Q: What does r2SCAN give for rock salt lithium chloride (-1% biaxial strain in the (001) plane)?
A: The static permittivity is 11.8.
In experiments on unstrained LiCl (Fm-3m), the static permittivity is 12 (table mostly at 300 K).

Q: What does r2SCAN give for a sheet of Mo2S3Se (+1.5% uniaxial strain along a shortest lattice vector)?
A: The lattice constant a is 3.265 Å, the lattice constant b is 5.545 Å, the mean distance to the nearest neighbour is 2.421 Å, the height between the outermost atoms is 3.248 Å, the shortest distance from Mo to its first shell of neighbours is 2.392 Å and the longest distance from Mo to its first shell of neighbours is 2.535 Å.

Task: estimate the r2SCAN result for Al6NP3Sb2 (P3m1) (at 6 GPa).
Answer: density of states within about 0.4 eV of the Fermi level 0.096 states/eV per atom

Task: estimate the PET-OMat-S (machine-learned potential) result for MoWCo$_2$O$_8$ (#3).
Answer: lowest optical phonon at the zone centre (negative if imaginary) 109.9 cm⁻¹

Task: estimate the HSE06 result for rutile titanium dioxide (+3% uniaxial strain along [110]).
Answer: calculated band gap 3.30 eV
In the lab, unstrained TiO2 (rutile, P42/mnm) shows a band gap of 3.03 eV.

Task: estimate the r2SCAN result for Ag$_3$PS$_3$ (#161) (on the lattice of Ag3AsS3).
Answer: mean electron mass 0.46 m_e

Task: estimate the revPBE result for In$_3$Sc$_4$YN$_8$ (#6).
Answer: mean electron mass 0.40 m_e

Task: estimate the PET-OMat-S (machine-learned potential) result for Al$_5$B$_2$N$_7$ (#160) (remark: without LO-TO splitting).
Answer: top optical phonon 1117 cm-1

Task: estimate the r2SCAN result for orthorhombic Nb3Mo3AgAl (#25) (uniaxial [010] strain of +1.2%).
Answer: longest distance from Mo to its first shell of neighbours 3.166 Å and mean transverse strain -0.297 %

Q: What does PBEsol give for Ru2PtCuAl2 (P-4m2)?
A: The energy of formation is 0.28 eV/atom.

Q: What does SevenNet-0 (machine-learned potential) give for LiGaS2 (R3m)?
A: The lowest optical phonon at the zone centre (negative if imaginary) is 70.97 cm⁻¹.

Task: estimate the LAK result for SnAlZr$_3$Hf$_3$ (#148).
Answer: density of states within about 0.4 eV of the Fermi level 1.054 states/eV per atom

Q: What does r2SCAN give for palladium hydride (#225) (+1.6% biaxial strain in the (001) plane, other dimensions held)?
A: The mean distance to the nearest neighbour is 2.053 Å, the shortest distance from Pd to its first shell of neighbours is 2.053 Å and the longest distance from Pd to its first shell of neighbours is 2.086 Å.

Q: What does PBE give for ZrHfGe$_2$Se$_8$ (#3)?
A: The volume is 30.3 Å³/atom.

Q: What does GW (G₀W₀@PBE) give for Ga2PSb (P-4m2) (+2% biaxial strain in the (001) plane)?
A: The calculated band gap is 0.68 eV.

Q: What does PBE give for cubic gallium nitride?
A: The bulk modulus is 172 GPa.
Experimentally, GaN (hexagonal, P63mc) has a bulk modulus of 188 GPa.

Task: estimate the PBE+U result for MnAg$_3$F$_6$ (#148).
Answer: largest spin moment on one atom 4.280 μB

Task: estimate the vdW-DF-cx result for antimony(III) telluride (#166).
Answer: lowest optical phonon at the zone centre (negative if imaginary) 48.85 cm⁻¹

Task: estimate the PBEsol result for Sn$_2$Cu$_2$Ag$_3$Pd (#6) (+1% biaxial strain in the (100) plane).
Answer: longest distance from Pd to its first shell of neighbours 3.064 Å and strain normal to the (100) plane -1.140 %

Q: What does rev-vdW-DF2 give for MoReTe4 (P-6m2)?
A: The volume is 25.5 Å³/atom.

Task: estimate the LDA result for Na2PdC2 (P-3m1) (+2.4% biaxial strain in the (0001) plane).
Answer: calculated smallest direct gap 0.734 eV
In experiments on unstrained Na2PdC2 (P-3m1), the smallest direct gap is 2.09 eV (powder, diffuse reflectance).

Q: What does MACE-MPA-0 (machine-learned potential) give for ordered Zn$_{0.75}$Hg$_{0.25}$Te (#186)?
A: The bulk modulus is 43 GPa.

Q: What does TPSS give for LiHNb2O6 (R3) (at 6 GPa)?
A: The calculated smallest direct gap is 3.258 eV.

Q: What does PBEsol give for In$_3$Lu (#221)?
A: The density of states within about 0.2 eV of the Fermi level is 0.421 states/eV per atom, the Drude plasma energy (mean over directions) is 6.651 eV and the resistivity times mean free path, ρλ (mean over directions) is 10.61 10⁻¹⁶ Ω m².